First-principles data

r2SCAN+U predicts that CrBaAsO₆ in #149 has a net spin moment of 0.0 μB/atom.
r2SCAN+U+rVV10 predicts that TiNa₂KCl₆ in #1 has a net spin moment of 0.1 μB/atom.
r2SCAN+U gives Gd₂CuPo₂O₁₄S₂ in #2 a net spin moment of 0.0 μB/atom.
DFT (r2SCAN) predicts that TiAu2 in I4/mmm has a net spin moment of 0.0 μB/atom.
r2SCAN+U gives CuNa₂P₄O₁₂ in #15 a net spin moment of 0.1 μB/atom.
r2SCAN+rVV10 gives Ag₅GdBa₂Se₆ in #12 a net spin moment of 0.0 μB/atom.
DFT (r2SCAN) predicts that ZrFeRbS₃ in #63 has a net spin moment of 0.5 μB/atom.
r2SCAN+U gives MnRa₂B₆O₁₂ in #148 a net spin moment of 0.2 μB/atom.
r2SCAN+U gives AuNiRb₂O₄ in #8 a net spin moment of 0.0 μB/atom.
DFT (r2SCAN) predicts that IrSc₃Y₃Te₂ in #189 has a net spin moment of 0.1 μB/atom.
DFT (r2SCAN) gives CuCeSrS₄ in #11 a net spin moment of 0.0 μB/atom.
DFT (r2SCAN) predicts that In₄FeMg in #51 has a net spin moment of 0.0 μB/atom.
DFT (r2SCAN) gives Ir₄MnY₂Ge₃ in #115 a net spin moment of 0.0 μB/atom.
DFT (r2SCAN) predicts that PaNiLiS₃ in #11 has a net spin moment of 0.0 μB/atom.
r2SCAN+rVV10 predicts that UCu₂Cs₂S₄ in #12 has a net spin moment of 0.0 μB/atom.
As measured, NaFeO2 (R-3m) has a saturation moment per atom of 1.25 μB (in a saturating field, pulsed-field magnetization to 25 T). r2SCAN+U predicts that alpha-sodium ferrite has a net spin moment of 0.0 μB/atom.
DFT (r2SCAN) gives V₅ZrP₃ in #11 a net spin moment of 0.0 μB/atom.
DFT (r2SCAN) predicts that NpNaF₆ in #225 has a net spin moment of 0.2 μB/atom.
DFT (r2SCAN) predicts that RuSi64 in P-43m has a net spin moment of 0.0 μB/atom.
DFT (r2SCAN) predicts that Ir₂NiMgB in #123 has a net spin moment of 0.2 μB/atom.
DFT (r2SCAN) gives ZrSc₃O in #123 a net spin moment of 0.0 μB/atom.
DFT (r2SCAN) predicts that PdCoV₆ in #200 has a net spin moment of 0.1 μB/atom.
DFT (r2SCAN) predicts that FePt12Sn3 in P4/mmm has a net spin moment of 0.0 μB/atom.
DFT (r2SCAN) predicts that Fe3B in Cmcm has a net spin moment of 1.8 μB/atom.